[DD-r2SCANH] CuAu-ordered InGaP2 in P-4m2, -1% uniaxial strain along [001]: theoretical lowest direct band-gap energy E_dir = 1.839 eV; vs measured: unstrained InGaP2 (alloy, F-43m): band gap 1.9 eV (295 K)
[GFN1-xTB (tight binding)] Al3P2As in I-4m2, tetragonal: C44 = 45.49 GPa, Poisson's ratio (Voigt–Reuss–Hill average) = 0.285, Vickers hardness H_V from an empirical formula = 5.250 GPa, longitudinal acoustic velocity (polycrystalline average) = 6.416 km/s, speed of sound (shear waves, polycrystal) = 3.518 km/s, elastic Debye temperature θ_D = 420.2 K
[PBEsol+D3(BJ)+SOC] RbCsTe in P4/nmm, tetragonal: hole effective mass m_h* harmonically averaged over directions = 1.437 mₑ
[MACE-MPA-0 (machine-learned potential)] La4SnSe3 in I4/mmm, tetragonal, -0.8% axial strain in the [100] direction (remark: without LO-TO splitting): ω_max(Γ) = 165 cm⁻¹
[LDA] TaS2 in R-3m, rhombohedral, -1.6% axial strain in the [1-100] direction (remark: without LO-TO splitting): ω_max(Γ) = 386 cm⁻¹; vs measured: unstrained TaS2 (2H, P63/mmc): highest zone-centre phonon 404 cm⁻¹ (single crystal, 300 K, Raman spectroscopy)
[GGA-PBEsol] ordered Sn0.375Si0.625 in R3m, rhombohedral: bulk modulus K = 67 GPa
[PET-MAD-S 1.6 (machine-learned potential)] V2Ru3Zn in P4/mmm, tetragonal: volume = 13.5 Å³/atom
[r²SCAN] MgCu2GeTe2Se2 in Fmm2, orthorhombic: volume = 25.4 Å³/atom
[GGA-PBEsol] PbZnS2 in R-3m, rhombohedral: frequency of the lowest Γ-point optical mode (negative values denote imaginary frequencies) = 21.81 cm⁻¹
[BEEF-vdW] FePb2 in P42/mnm (remark: not the ground state): electronic density of states near the Fermi level (within about 0.2 eV) = 1.230 states/eV per atom, spin polarization near E_F = -52.64 %, maximum spin magnetic moment on a single atom = 1.990 μB
[Stillinger-Weber (force field)] Zn3STeSe in Cc, monoclinic: speed of sound (shear waves, polycrystal) = 2.596 km/s, elastic Debye temperature θ_D = 301.0 K
[r²SCAN] Sc4IrAu in P4/mmm, tetragonal (remark: doubtful; without LO-TO splitting): ω_max(Γ) = 256 cm⁻¹
[GGA-PBEsol] LaY3Co4 in Imm2, orthorhombic: formation energy per atom = -0.11 eV atom⁻¹
[r2SCAN+SOC] V6WGe in Pm-3, cubic: formation energy per atom = -0.18 eV atom⁻¹
[r²SCAN] SnSb2O6 in C2/c, monoclinic: density = 6.613 g/cc, average nearest-neighbor distance = 1.974 Å, a = 17.19 Å, lattice constant b = 4.852 Å, unit-cell parameter c = 5.517 Å, ∠(a, c) of the conventional cell = 90.79 °
[HSE12s] BaGeAs2O8 in C2/m, -3% biaxial strain in the (001) plane: theoretical lowest direct band-gap energy E_dir = 5.710 eV